Calculated properties

BaHf2O6Sr in P4/mmm (+1.6% biaxial strain in the (110) plane, other dimensions held) was studied in DFT-PBE (remark: without LO-TO splitting), where its highest optical phonon frequency at Γ equals 695 1/cm. Within DFT-PBE, AlGa2Sb3 in Imm2 (remark: without LO-TO splitting) is found to have a highest optical phonon frequency at Γ of 303 1/cm. HgSeTeZn in R3m (-3% biaxial strain in the (10-10) plane) was studied in DFT-PBEsol (remark: without LO-TO splitting), where its highest optical phonon frequency at Γ equals 188 1/cm. natisite-type lithium titanosilicate (+1.5% biaxial strain in the (001) plane) was studied in DFT-PBEsol (remark: without LO-TO splitting), where its highest optical phonon frequency at Γ equals 965 1/cm. Within CHGNet 0.3.0 (machine-learned potential), Ge2Mn in I4/mcm (remark: without LO-TO splitting) is found to have a highest optical phonon frequency at Γ of 164 1/cm. Within MACE-MPA-0 (machine-learned potential), a two-dimensional crystal of BiInSe3 (+3% biaxial strain in its plane) (remark: without LO-TO splitting) is found to have a highest optical phonon frequency at Γ of 205 1/cm. Within DFT-PBE, NaCl-type thallous iodide (remark: without LO-TO splitting) is found to have a highest optical phonon frequency at Γ of 42 1/cm. Experiment gives TlI (CsCl type, Pm-3m) a zone-centre TO phonon of 52 cm⁻¹. Within DFT-PBEsol, AlP2Sc in P3m1 (remark: without LO-TO splitting) is found to have a highest optical phonon frequency at Γ of 387 1/cm. AgAuGa2O4 in P-6m2 was studied in DFT-PBEsol (remark: without LO-TO splitting), where its highest optical phonon frequency at Γ equals 686 1/cm. GeSiSn2 in P3m1 (at 3 GPa) was studied in GFN1-xTB (tight binding) (remark: without LO-TO splitting), where its highest optical phonon frequency at Γ equals 376 1/cm. Within SevenNet-0 (machine-learned potential), Al2BBi4Ga in P3m1 (remark: without LO-TO splitting) is found to have a highest optical phonon frequency at Γ of 327 1/cm. titanium orthosilicate in P2 (-3% uniaxial strain along [001]) was studied in DFT-PBEsol (remark: without LO-TO splitting), where its highest optical phonon frequency at Γ equals 1098 1/cm. CaO2Zn in P-6m2 was studied in DFT-PBE (remark: without LO-TO splitting), where its highest optical phonon frequency at Γ equals 497 1/cm. HfO7Pb3Sn in I4mm was studied in MACE-MPA-0 (machine-learned potential) (remark: without LO-TO splitting), where its highest optical phonon frequency at Γ equals 658 1/cm. hexagonal diamond elemental tin was studied in PET-OMat-S (machine-learned potential) (remark: without LO-TO splitting), where its highest optical phonon frequency at Γ equals 180 1/cm. Experiment gives Sn (beta-Sn, body-centred tetragonal, I41/amd) a highest zone-centre phonon of 125.1 cm⁻¹ (300 K, Raman scattering). Within MACE-MPA-0 (machine-learned potential), FeHf2KO6 in Amm2 (remark: without LO-TO splitting) is found to have a highest optical phonon frequency at Γ of 750 1/cm.